DFT results

PET-MAD-S 1.6 (machine-learned potential) predicts that WTi₃O₈ [P2/m] (remark: without LO-TO splitting) has a highest optical phonon frequency at Γ of 731 cm^-1.

PBE+D3(BJ) predicts that AlPS₄ (aluminum thiophosphate) [P4̄2c] (remark: without LO-TO splitting) has a highest optical phonon frequency at Γ of 584 cm^-1.

PET-OMat-S (machine-learned potential) gives TaNbN₂ [P6̄] (remark: without LO-TO splitting) a highest optical phonon frequency at Γ of 660 cm^-1.

PET-MAD-S 1.6 (machine-learned potential) gives CrB-type nickel monoboride (-1.5% uniaxial deformation along [001]) (remark: without LO-TO splitting) a highest optical phonon frequency at Γ of 754 cm^-1.

SevenNet-l3i5 (machine-learned potential) gives rocksalt zirconium nitride [Fm3̄m] (remark: without LO-TO splitting) a highest optical phonon frequency at Γ of 452 cm^-1.

PET-OMAD-S (machine-learned potential) gives Al₂NP [P3m1] (-1.2% uniaxial deformation along [11̄00]) (remark: without LO-TO splitting) a highest optical phonon frequency at Γ of 650 cm^-1.

PBEsol gives Cu₂GaAlO₄ [P2/m] (remark: without LO-TO splitting) a highest optical phonon frequency at Γ of 729 cm^-1.

PBE+D3(BJ) predicts that InGa₃Se₂S₂ [P3m1] (+3% uniaxial deformation along [11̄00]) (remark: without LO-TO splitting) has a highest optical phonon frequency at Γ of 313 cm^-1.

PET-OMAD-S (machine-learned potential) gives ZrSn2PtS8 [C2/m] (remark: without LO-TO splitting) a highest optical phonon frequency at Γ of 322 cm^-1.

PET-OMAD-S+D3(BJ) (machine-learned potential) gives InBNP [P6̄m2] (remark: without LO-TO splitting) a highest optical phonon frequency at Γ of 761 cm^-1.

PBE+D3 gives B2 CaCd [Pm-3m] (remark: without LO-TO splitting) a highest optical phonon frequency at Γ of 146 cm^-1.

LDA predicts that hcp cadmium (+2% (0001) biaxial strain) (remark: without LO-TO splitting) has a highest optical phonon frequency at Γ of 125 cm^-1.

PET-OMat-S (machine-learned potential) predicts that SMoO₆ [P4/mbm] (remark: without LO-TO splitting) has a highest optical phonon frequency at Γ of 967 cm^-1.

MACE-MPA-0 (machine-learned potential) gives La2HgGeO6 [P4/mmm] (remark: without LO-TO splitting) a highest optical phonon frequency at Γ of 772 cm^-1.

PET-OMat-S (machine-learned potential) gives cubic perovskite LAO (+2% (111) biaxial strain) (remark: without LO-TO splitting) a highest optical phonon frequency at Γ of 615 cm^-1.

LDA gives CdGe₂Br₆ [P3̄m1] (remark: without LO-TO splitting) a highest optical phonon frequency at Γ of 223 cm^-1.

MACE-MPA-0 (machine-learned potential) gives CsCl-type SiCo (remark: without LO-TO splitting) a highest optical phonon frequency at Γ of 296 cm^-1. Measurements on SiCo (B20 cubic, P213) find a highest zone-centre phonon of 423.4 cm⁻¹ (single crystal, 40 K, inelastic neutron scattering).

MACE-MPA-0 (machine-learned potential) predicts that HfTaTiO6 [Imm2] (remark: without LO-TO splitting) has a highest optical phonon frequency at Γ of 648 cm^-1.

PBEsol gives Ag₂S (silver sulphide) [Cmcm] (-2.4% (100) biaxial strain) (remark: without LO-TO splitting) a highest optical phonon frequency at Γ of 289 cm^-1.

PBEsol predicts that LiCdF₃ [Pm3̄m] (remark: without LO-TO splitting) has a highest optical phonon frequency at Γ of 472 cm^-1.

vdW-DF2 gives Cd₃SeTe₂ [P3m1] (-3.6% uniaxial deformation along [0001]) (remark: without LO-TO splitting) a highest optical phonon frequency at Γ of 167 cm^-1.

PBE predicts that Pb₄S₂SeTe [Cmmm] (remark: without LO-TO splitting) has a highest optical phonon frequency at Γ of 183 cm^-1.

MACE-MPA-0 (machine-learned potential) predicts that RuCoNiGe₆ [P3m1] (remark: without LO-TO splitting) has a highest optical phonon frequency at Γ of 222 cm^-1.

PET-OMat-S (machine-learned potential) predicts that ScCd₂ [I4₁/amd] (remark: without LO-TO splitting) has a highest optical phonon frequency at Γ of 197 cm^-1.